Simulation summary

GaAlO3 (Pmn21) (+0.5% biaxial strain in the (001) plane) was studied in DFT-PBEsol, where its electron band mass equals 0.39 m_e.
A15 Ta₃Au (-0.75% biaxial strain in the (001) plane) was studied in WC, where its mean density of states in a window of roughly ±0.2 eV centred on EF equals 1.371 states/eV per atom.
Within rev-vdW-DF2, MoReSe4 (P-6m2) is found to have a mean density of states in a window of roughly ±0.2 eV centred on EF of 0.595 states/eV per atom, a spin polarisation in the vicinity of the Fermi level of 9.28 % and a largest atomic spin magnetic moment of 0.281 μB.
Ba₂ZrPbO₆ (P4/mmm) (+1% biaxial strain in the (110) plane) was studied in vdW-DF-C09, where its average volume per atom equals 16 A^3/atom.
Within PBE+D4, InGaN₂ (P4̄m2) (+1% biaxial strain in the (001) plane) is found to have a computed energy band gap of 0.3 eV. In the lab, In0.5Ga0.5N (alloy, wurtzite, P63mc) shows a band gap of 1.75 eV (film, 295 K, optical absorption).
Within MACE-MPA-0 (machine-learned potential), CuZn₅O₆ (Cm) is found to have a formation energy from the elements of -1.4 eV atom⁻¹.
Within DFT-r2SCAN, GaSc₃O₆ (R3) (-1% biaxial strain in the (0001) plane) is found to have an electron band mass of 1.82 m_e.
SnSi5Ge6 (P3m1) (+3% biaxial strain in the (0001) plane, other dimensions held) was studied in DFT (LDA), where its computed energy band gap equals 0.0 eV.
TiSiC2 (P63mc) (-3% biaxial strain in the (0001) plane) was studied in DFT-PBEsol, where its a-axis lattice constant equals 3.125 angstrom, its lattice parameter c equals 10.58 angstrom, its crystal density equals 3.710 g cm⁻³, its average nearest-neighbor distance equals 1.901 angstrom, its d_min(Ti–first shell) equals 1.954 angstrom and its longest Ti–neighbour distance in the first coordination sphere equals 2.102 angstrom.
delafossite AgTaN2 (R-3m) was studied in DFT-PBEsol, where its computed energy band gap equals 0.7 eV.
Sr3ZrMn2O9 (P63/mmc) was studied in DFT-r2SCAN, where its largest atomic spin magnetic moment equals 2.790 μB.
Au₂In (Amm2) was studied in DFT-PBE, where its crystal density equals 13.95 g cm⁻³, its unit-cell parameter b equals 3.384 angstrom and its average distance from the Au site to its 12 nearest neighbors equals 3.066 angstrom.
TiW4Ru5 (P4/mmm) was studied in WC, where its mean density of states in a window of roughly ±0.2 eV centred on EF equals 0.858 states/eV per atom.
A two-dimensional (2D) nanosheet of WS₂ was studied in DFT-PBEsol, where its direction-averaged hole mass mh (harmonic mean) equals 0.404 m_e.
Pb₃ZrTi₂O₉ (Cmm2) was studied in DFT-PBE, where its average volume per atom equals 14 A^3/atom.
Within DFT-PBE, Ge₅Si₃ (Cm) (-1.5% biaxial strain in the (001) plane) is found to have an average volume per atom of 22 A^3/atom.
WSe2 (P63/mmc) (on the lattice of WS2) was studied in rVV10 (remark: without LO-TO splitting), where its top zone-centre optical mode equals 312 cm⁻¹. As measured, unstrained WSe2 (P63/mmc) has a highest zone-centre phonon of 310 cm⁻¹ (resonant Raman scattering).
Ta3VO10 (Pm) (at 20 GPa) was studied in r2SCANh, where its computed direct gap Eg,dir equals 3.010 eV.
Within HSE06@PBE, TaNbO5 (P21/m) (-0.8% biaxial strain in the (001) plane) is found to have a computed energy band gap of 4.0 eV.
LiFe₂ZnAs₂ (P4mm) (+2% uniaxial strain along [001]) was studied in DFT-PBEsol, where its mean density of states in a window of roughly ±0.2 eV centred on EF equals 0.635 states/eV per atom, its strain-induced change in total energy equals 3.141 meV/atom and its uniaxial normal stress (compression negative) equals 3.067 GPa.
Within DFT-PBE, Ru₂IrNi (Pmm2) is found to have an average volume per atom of 13 A^3/atom.
Within DFT-PBE, ZnO (P6₃mc) (remark: doubtful) is found to have a computed energy band gap of 0.6 eV. In the lab, ZnO (phase not stated) shows a band gap of 3.2 eV (probably optical gap).
HfGeO₄ (Cmmm) was studied in DFT-PBE, where its static εr equals 22.
Within SCAN, wurtzite LiCl (-2.4% biaxial strain in the (0001) plane, other dimensions held) is found to have a strain-induced change in total energy of 5.851 meV/atom and a mean in-plane stress σ∥ (positive = tensile) of -1.641 GPa.